Computed values

[r2SCAN+rVV10] trigonal Li2ZrF6 (remark: without LO-TO splitting): highest optical phonon frequency at Γ = 584 cm⁻¹
[r2SCAN+rVV10] trigonal CsPbBiS3 [P3m1, No. 156] (remark: without LO-TO splitting): highest optical phonon frequency at Γ = 257 cm⁻¹
[DFT (PBEsol)] rhombohedral Na2NbVO6 [R3, No. 146] (remark: without LO-TO splitting): highest optical phonon frequency at Γ = 804 cm⁻¹
[r2SCAN+rVV10] monoclinic La5As2O10(N3) [C2/m, No. 12] (remark: without LO-TO splitting): highest optical phonon frequency at Γ = 2166 cm⁻¹
[r2SCAN+rVV10] chalcopyrite In0.5Ga0.5P [I-42d, No. 122] (remark: without LO-TO splitting): highest optical phonon frequency at Γ = 377 cm⁻¹ [experimental value: In0.5Ga0.5P (alloy, F-43m): highest zone-centre phonon 372 cm⁻¹ (infrared transmission)]
[DFT (r2SCAN)] orthorhombic NaIO2F2 [Cmcm, No. 63] (remark: without LO-TO splitting): highest optical phonon frequency at Γ = 864 cm⁻¹
[r2SCAN+rVV10] orthorhombic Re3SnAs6 [Cmce, No. 64] (remark: without LO-TO splitting): highest optical phonon frequency at Γ = 281 cm⁻¹
[r2SCAN+rVV10] LiVO3 [R3c] (remark: without LO-TO splitting): highest optical phonon frequency at Γ = 920 cm⁻¹
[DFT (r2SCAN)] monoclinic YSbF6 [Pm, No. 6] (remark: without LO-TO splitting): highest optical phonon frequency at Γ = 469 cm⁻¹
[DFT (PBEsol)] monoclinic Na3BO3 [P21/c, No. 14] (remark: without LO-TO splitting): highest optical phonon frequency at Γ = 1286 cm⁻¹
[r2SCAN+rVV10] vacancy-ordered double perovskite Cs2HfCl6 (remark: without LO-TO splitting): highest optical phonon frequency at Γ = 330 cm⁻¹
[DFT (r2SCAN)] Bi4MgNb2O12 [Fmm2] (remark: without LO-TO splitting): highest optical phonon frequency at Γ = 800 cm⁻¹
[r2SCAN+rVV10] monoclinic Ba5Zr5Ge2S19 [P21, No. 4] (remark: without LO-TO splitting): highest optical phonon frequency at Γ = 446 cm⁻¹
[DFT (r2SCAN)] orthorhombic ErSc3O6 [I212121, No. 24] (remark: without LO-TO splitting): highest optical phonon frequency at Γ = 655 cm⁻¹
[DFT (r2SCAN)] triclinic Bi(BF4)F2 [P1, No. 1] (remark: without LO-TO splitting): highest optical phonon frequency at Γ = 1128 cm⁻¹
[r2SCAN+rVV10] rhombohedral Na2BeF4 [R-3, No. 148] (remark: without LO-TO splitting): highest optical phonon frequency at Γ = 885 cm⁻¹